Simulation summary

- CsSbI4 (Cmcm): hybrid DFT (HSE06) theoretical minimum direct band gap 0.86 eV
- tetragonal As$_{2}$Nb$_{3}$Se$_{5}$ (I4mm): hybrid DFT (HSE06) theoretical minimum direct band gap 1.43 eV, calculated density 7.29 g/cm³, formation energy ΔE$_{cp}$ relative to the most competing phases 51 meV/atom
- orthorhombic KNaO$_{4}$Te (Pmc2$_{1}$): hybrid DFT (HSE06) theoretical minimum direct band gap 3.50 eV
- orthorhombic BrFSn (Aem2): hybrid DFT (HSE06) theoretical minimum direct band gap 3.47 eV
- KSr3SiCl3 (Pm-3m): hybrid DFT (HSE06) theoretical minimum direct band gap 0.60 eV
- tetragonal CdGeN$_{2}$ (P4$_{1}$2$_{1}$2): DFT (r2SCAN) theoretical minimum direct band gap 1.28 eV
- hexagonal NbRbSe$_{2}$ (P6$_{3}$/mmc): hybrid DFT (HSE06) theoretical minimum direct band gap 1.38 eV, calculated density 5.89 g/cm³, formation energy ΔE$_{cp}$ relative to the most competing phases 79 meV/atom
- CuSbTe2 (P3m1): hybrid DFT (HSE06) theoretical minimum direct band gap 0.88 eV, calculated density 6.42 g/cm³, formation energy ΔE$_{cp}$ relative to the most competing phases 21 meV/atom
- WMoS4 (P-6m2): hybrid DFT (HSE06) theoretical minimum direct band gap 1.90 eV [expt.: Mo0.5W0.5S2 (alloy, P63/mmc): smallest direct gap = 1.86 eV (300 K, A exciton transition energy, exciton binding not added)]
- Zn2GeSiN4 (Pc): r2SCAN+rVV10 theoretical minimum direct band gap 3.24 eV
- PbGeTeO6 (P312): DFT (r2SCAN) theoretical minimum direct band gap 3.08 eV
- orthorhombic AsHMg (Ama2): hybrid DFT (HSE06) theoretical minimum direct band gap 2.46 eV
- monoclinic O$_{2}$Te (P2$_{1}$/c): hybrid DFT (HSE06) theoretical minimum direct band gap 4.17 eV [expt.: O2Te (alpha-O2Te (paratellurite), P41212): smallest direct gap = 3.79 eV (powder, diffuse reflectance spectroscopy)]
- CsRbSnF4 (Pnma): hybrid DFT (HSE06) theoretical minimum direct band gap 2.24 eV
- NaTaO2 (P63/mmc): hybrid DFT (HSE06) theoretical minimum direct band gap 2.35 eV, calculated density 9.05 g/cm³, formation energy ΔE$_{cp}$ relative to the most competing phases 18 meV/atom
- cubic AtCs (Fm$\bar{3}$m): hybrid DFT (HSE06) theoretical minimum direct band gap 4.12 eV
- tetragonal Ba$_{4}$Hf$_{3}$O$_{12}$Po (I4/m): hybrid DFT (HSE06) theoretical minimum direct band gap 4.51 eV, theoretical fundamental gap including spin–orbit effects 3.35 eV, calculated density 8.18 g/cm³, formation energy ΔE$_{cp}$ relative to the most competing phases 21 meV/atom
- orthorhombic KNaP$_{2}$Zn$_{2}$ (Pmma): hybrid DFT (HSE06) theoretical minimum direct band gap 1.62 eV
- bronze-phase O$_{2}$Ti: hybrid DFT (HSE06) theoretical minimum direct band gap 4.58 eV [expt.: O2Ti (anatase, I41/amd): smallest direct gap = 3.5 eV]
- Ag2Te (P21/c): hybrid DFT (HSE06) theoretical minimum direct band gap 0.74 eV, theoretical fundamental gap including spin–orbit effects 0.69 eV, calculated density 7.23 g/cm³, formation energy ΔE$_{cp}$ relative to the most competing phases -81 meV/atom [expt.: band gap = 0.01 eV (absorption derived from THz-to-UV reflectivity), density = 8.4 g/cm³ (hessite, calculated from X-ray cell)]
- LiBr3·2H2O (P1): hybrid DFT (HSE06) theoretical minimum direct band gap 3.17 eV
- trigonal CaCu$_{2}$Te$_{2}$ (P$\bar{3}$m1): hybrid DFT (HSE06) theoretical minimum direct band gap 2.24 eV
- monoclinic O$_{2}$S$_{3}$Sb$_{2}$Sr$_{2}$ (C2/c): hybrid DFT (HSE06) theoretical minimum direct band gap 2.36 eV [expt.: O2S3Sb2Sr2 (P21/c): band gap = 2.44 eV (powder, diffuse reflectance)]
- cubic perovskite CsF$_{3}$Hg: DFT (r2SCAN) theoretical minimum direct band gap 3.45 eV